How well do first-principles methods describe AlF3 (P4/nmm)?

Volume: calculated: r2SCAN meta-GGA 11.68 Å³/atom | experiment: 11.63 Å³/atom (diffraction)